Calculated properties

compound	space group	system	method	remark	result	experimental value
monoclinic FeCo2Pt intermetallic	Cm	uniaxially strained by +1.5% along [001]	PBE	-	volume per atom 12.6 A^3/atom	-
tetragonal chromium rhenium molybdenum oxide (CrRe2MoO12)	P4mm	-	r2SCAN	doubtful: it includes the strain energy of another functional's geometry	ΔEf -1.71 eV atom⁻¹	-
Ge2SiN4	Cc	-2.4% biaxial strain in the (001) plane	PBEsol	-	calculated bandgap 2.85 eV	-
ilmenite-type MgSnO3	R-3	-	GW (G0W0 from PBEsol)	-	calculated bandgap 4.58 eV	MgSnO3 (phase not stated): optical gap 3.38 eV (film, direct allowed, spray-deposited from 1:1 Mg:Sn solution, annealed at 500 C, Tauc plot)
MnFeTe2	P-3m1	+0.5% biaxial strain in the (0001) plane	PBEsol	-	ε⊥ (normal to the (0001) plane) -0.393 %	-
trigonal indium scandium aluminum oxide (In2ScAlO4)	P-3m1	-	PBE	doubtful	shear modulus (VRH average) 62.36 GPa; E_Hill 160.4 GPa; c11 217.4 GPa; c12 89.31 GPa; c13 43.88 GPa; c33 346.8 GPa	-
Ru2Ir2Co	R3m	+1.5% uniaxial strain along [0001]	BLYP	-	net magnetization 0.28 μ_B/atom	-
cubic SrF2	-	-	GW (G0W0 from PBE)	-	calculated minimum vertical band gap 10.31 eV	-
SrCaSn2O6	Fm-3m	at 7.5 GPa	PBE+D3	-	volume per atom 13.1 A^3/atom	-
TiO2	P3221	+1.2% biaxial strain in the (11-20) plane	PBEsol	-	lowest ω_opt(Γ) (< 0 if imaginary) 37.39 cm^-1; mean clamped-ion dielectric constant 3.671; polarization-averaged long-wavelength refractive index 1.916	unstrained TiO2 (phase not stated): refractive index 2.584 (single crystal); unstrained TiO2 (rutile, P42/mnm): electronic permittivity 7.37 (weighted mean over directions)
double perovskite Sr2MgWO6	I4/m	-	PBE0	-	calculated bandgap 5.11 eV	band gap 3.6 eV (powder, diffuse reflectance)
o-HfO2	Pca21	+1% strain along [100], no Poisson relaxation	MACE-MPA-0 (machine-learned potential)	-	strain energy 1.209 meV/atom; tension-positive uniaxial stress 3.351 GPa	-
NiCu4	R-3m	+2.4% shear strain between [1-100] and [0001]	MACE-MPA-0 (machine-learned potential)	-	strain energy 0.917 meV/atom; tangential stress 1.023 GPa	-
orthorhombic titanium silicide (TiSi)	Cmmm	biaxially strained by -3% in the (001) plane	optB88-vdW	-	near-Fermi-level density of states (DOS, window half-width ≈ 0.2 eV) 0.553 states/eV per atom; strain energy 15.23 meV/atom; mean in-plane stress (negative in compression) -5.737 GPa	-
Hg2SSe	P3m1	-2.25% biaxial strain in the (0001) plane, other dimensions held	PBE	-	mean nearest-neighbour distance 2.590 angstrom; minimum first-shell coordination distance d_min of Se 2.655 angstrom; distance from selenium to the furthest atom in its first coordination sphere 2.678 angstrom	-
trigonal LuCuNCl	P3m1	-	PBEsol	-	lowest ω_opt(Γ) (< 0 if imaginary) -89.38 cm^-1; mean clamped-ion dielectric constant 6.364	-